Crystal; Space group; Case; Theory; Remark; Result; expt.
AgCl6NaSn2; R3; -; DFT (PBEsol); -; "direction-averaged hole mass mh (harmonic mean) 1.589 mₑ; G_Hill 2.55 GPa; aggregate Young's modulus Y (VRH) 7.31 GPa; C11 25.85 GPa; C12 22.12 GPa"; -
LaHf2Al4; I4/mmm; -; HISS+SOC; -; average volume per atom 21 A^3/atom; -
cesium strontium fluoride; R-3c; -; r2SCAN meta-GGA; -; "ε∞ (isotropic average) 2.174; polarization-averaged long-wavelength refractive index 1.474; birefringence (ne − no) -0.004"; -
ordered Sc0.75Al0.25N; Pm-3m; 4 GPa; DFT (PBEsol); without LO-TO splitting; highest Γ-point phonon frequency 572 cm^-1; -
spinel MgV2O4; Fd-3m; -1.6% uniaxial strain along [001]; r²SCAN+rVV10; not the ground state; total magnetic moment per atom 0.6 μB/atom; -
NiPtTiZn; F222; -; HSE06 hybrid DFT; -; average volume per atom 14 A^3/atom; -
Al2O6PbZr; P-3m1; -; MACE-MPA-0 (machine-learned potential); -; "G_Hill 49.82 GPa; aggregate Young's modulus Y (VRH) 133.1 GPa; C11 159.3 GPa; C12 97.83 GPa; C13 123.1 GPa; C33 266.3 GPa"; -
AcRb2S4Y; P2/m; -; SevenNet-l3i5 (machine-learned potential); -; enthalpy of formation -1.9 eV atom⁻¹; -
ordered Zr0.5Ti0.5O2; Pc; -; HSE06 hybrid DFT; -; enthalpy of formation -3.4 eV atom⁻¹; ZrTiO4 (orthorhombic alpha-PbO2 type, disordered, Pbcn): formation enthalpy = -2015 kJ/mol (powder, 298 K, oxide-melt solution calorimetry with tabulated oxide enthalpies)
Cd3PbSeTe3; R3m; -; DFT (PBEsol); -; direction-averaged hole mass mh (harmonic mean) 0.473 mₑ; -
CoMn4PdTi6; I4/mmm; -; r2SCAN meta-GGA; without LO-TO splitting; highest Γ-point phonon frequency 349 cm^-1; -
ZnGeO3; R32; -; TASK; -; calculated min. direct gap 3.289 eV; -